PET-OMat-S (machine-learned potential) predicts that GeSi3 (#156) (biaxially strained by +1% in the (10-10) plane) has an energy difference ΔE with respect to the unstrained lattice of 2.246 meV per atom and an average in-plane stress (σxx + σyy)/2 (tensile > 0) of 1.718 GPa.

DFT-PBEsol predicts that Ag2Al2SeS3 (#5) (biaxially strained by +1.5% in the (001) plane) has a lattice parameter a of 12.15 Å, a unit-cell parameter b of 5.742 Å, a c of 5.643 Å, a density ρ of 4.255 g cm⁻³, a mean nearest-neighbour distance of 2.348 Å and a distance from silver to the closest atom in its first coordination shell of 2.504 Å.

DFT-PBE predicts that Pb2PdHgO4 (#123) (remark: doubtful) has a DOS near EF (about ±0.2 eV) of 0.203 states/eV per atom.

hybrid DFT (HSE06) gives Sn3Pb3Si2 (#156) (+2% strain applied along the [1-100] axis) (remark: doubtful: the step to a band edge, which was taken from another method's bands, may not hold here) a calculated energy band gap of 0.0 eV.

DFT-PBEsol gives Sr2HfTiO6 (#38) (-1.2% strain applied along the [100] axis) a directionally averaged hole effective mass (harmonic mean) of 1.297 m_e, an energy difference ΔE with respect to the unstrained lattice of 1.696 meV per atom and a stress along the uniaxial loading direction (positive for tension) of -3.344 GPa.

PET-OMAD-S (machine-learned potential) gives Li6SiWTe8 (#111) (remark: without LO-TO splitting) a maximum zone-center phonon frequency (no LO-TO splitting) of 373 1/cm.

DFT (r2SCAN) predicts that SnSi3O8 (#12) (C2/m-ordered) has a formation energy from the elements of -2.5 eV/atom.

DFT (LDA) predicts that GeSi3C (#160) (biaxially strained by +3.6% in the (0001) plane) has a DOS near EF (about ±0.2 eV) of 0.070 states/eV per atom.

DFT-PBE gives Ca3SiO (#74) (biaxially strained by -2% in the (001) plane) a lattice parameter a of 6.540 Å, a unit-cell parameter b of 9.253 Å, a c of 6.778 Å, a density ρ of 2.661 g cm⁻³, a mean nearest-neighbour distance of 2.489 Å and a distance from calcium to the closest atom in its first coordination shell of 2.336 Å. In experiments on Ca3SiO (Imma), a = 6.67, b = 9.43, c = 6.67 Å (powder X-ray diffraction, on the paper's own axes).

DFT (r2SCAN) predicts that Sn3SSe5 (P3m1) has an electron effective mass m* of 0.31 m_e.

PET-OMAD-S (machine-learned potential) predicts that θ-Al2O3 (C2/m) (+4.5% shear strain between [010] and [100]) has an energy difference ΔE with respect to the unstrained lattice of 7.288 meV per atom and a σ_shear of 5.549 GPa.

DFT-PBEsol predicts that Mg3ZnO4 (#221) (at 15 gigapascals) has a V/N of 9 Å3/atom.